{"compound": "RbKCl2F12", "space_group": "R-3", "system": "+1% biaxial strain in the (11-20) plane", "method": "DFT-r2SCAN", "remark": "doubtful", "mean electron effective mass [m_e]": 3.74}
{"compound": "LaAg₂GeSb", "space_group": "No. 129", "method": "DFT (LDA)", "density of states within about 0.2 eV of the Fermi level [states/eV per atom]": 0.186}
{"compound": "Fe₇Pt", "space_group": "No. 65", "system": "+1% biaxial strain in the (010) plane", "method": "MEAM (force field)", "remark": "doubtful: it relaxed to a cell whose proportions differ from the given one's by over 8%", "energy relative to the unstrained cell [meV/atom]": 2.250, "mean in-plane stress, positive in tension [GPa]": 2.864}
{"compound": "Ca₂CuF₈", "space_group": "No. 12", "method": "DFT-r2SCAN", "lattice constant a [Å]": 9.480, "lattice constant b [Å]": 7.189, "lattice constant c [Å]": 4.439, "density [g/cm³]": 3.457, "mean distance to the nearest neighbour [Å]": 1.976, "β of the conventional cell [°]": 110.1}
{"compound": "WCo₂Ni", "space_group": "No. 123", "system": "+2.4% uniaxial strain along [001]", "method": "BEEF-vdW", "remark": "doubtful: the average over energy may be far from the value at the Fermi level itself, and can even change the other way", "density of states within about 0.2 eV of the Fermi level [states/eV per atom]": 0.619}
{"compound": "Fe₃Ir", "space_group": "No. 123", "method": "PET-OMat-S (machine-learned potential)", "bulk modulus [GPa]": 181}
{"compound": "L10 CoPt", "space_group": "No. 123", "system": "-2.25% biaxial strain in the (001) plane, other dimensions held", "method": "PET-OMat-S (machine-learned potential)", "energy relative to the unstrained cell [meV/atom]": 13.45, "mean in-plane stress, positive in tension [GPa]": -6.288}
{"compound": "C₆H₁₈BGaO", "space_group": "No. 14", "method": "r2SCAN+D3(BJ)", "remark": "doubtful: the cell isn't fully relaxed", "volume [Å³/atom]": 8.5, "lab value": "volume 9.26 Å³/atom (190 K, diffraction)"}
{"compound": "Fe₄PtPdNi₂", "space_group": "No. 65", "system": "at 10 GPa", "method": "TASK", "density of states within about 0.2 eV of the Fermi level [states/eV per atom]": 0.549, "spin polarisation near the Fermi level [%]": -56.34, "largest spin moment on one atom [μB]": 3.112}
{"compound": "LaMn₁₂", "space_group": "No. 139", "method": "PET-OMat-S (machine-learned potential)", "shear modulus (Hill average) [GPa]": 54.90, "Young's modulus (Hill average) [GPa]": 140.6, "elastic constant C11 [GPa]": 188.4, "elastic constant C12 [GPa]": 53.59, "elastic constant C13 [GPa]": 70.45, "elastic constant C33 [GPa]": 196.1}
{"compound": "La₄RhAu₂In", "space_group": "No. 166", "system": "at 1.5 GPa", "method": "DFT-PBEsol", "density of states within about 0.2 eV of the Fermi level [states/eV per atom]": 0.717}
{"compound": "TiTa₂VS₈", "space_group": "No. 10", "method": "rVV10", "density of states within about 0.4 eV of the Fermi level [states/eV per atom]": 0.519, "spin polarisation near the Fermi level [%]": 25.54, "largest spin moment on one atom [μB]": 1.305}